Computed values

- dichromium phosphide (Cr2P) [Pnma, #62]: PET-OMat-S (machine-learned potential) cell volume per atom 11.9 A^3/atom; vs measured: Cr2P (Imm2): volume 12.10 Å³/atom (diffraction)
- HfZrCoSi2 [I-4m2, #119]: LDA cell volume per atom 15.8 A^3/atom
- ordered BeHg0.5Zn0.5Te0.5Se1.5 [Cm, #8], biaxial ε_∥ = -0.8%, (001) plane: r²SCAN cell volume per atom 22.7 A^3/atom
- Cu2ZnSnS2Se2 [C2, #5]: r²SCAN cell volume per atom 21.4 A^3/atom
- Rh5Ni [P4/mmm]: PET-OMat-S (machine-learned potential) cell volume per atom 13.5 A^3/atom
- Y5Pb2O12 [C2/m, #12]: r²SCAN cell volume per atom 14.2 A^3/atom
- AuCu2Ag [I-4m2, #119]: EAM (force field) cell volume per atom 14.7 A^3/atom
- BiTaTe4 [C2/m]: r2SCAN+D3(BJ) cell volume per atom 32.0 A^3/atom
- ordered Mg0.5Hg0.25Zn0.25S [Cm, #8], biaxial ε_∥ = -3%, (010) plane: r²SCAN cell volume per atom 21.9 A^3/atom
- ordered CdSe0.5S0.25Te0.25 [P1, #1], P1 ordering, 60% unlike pairs: r²SCAN cell volume per atom 29.5 A^3/atom
- Hf2Ir5Mn [Amm2, #38]: r²SCAN cell volume per atom 15.5 A^3/atom
- MoWB [P4/mbm]: r²SCAN cell volume per atom 12.2 A^3/atom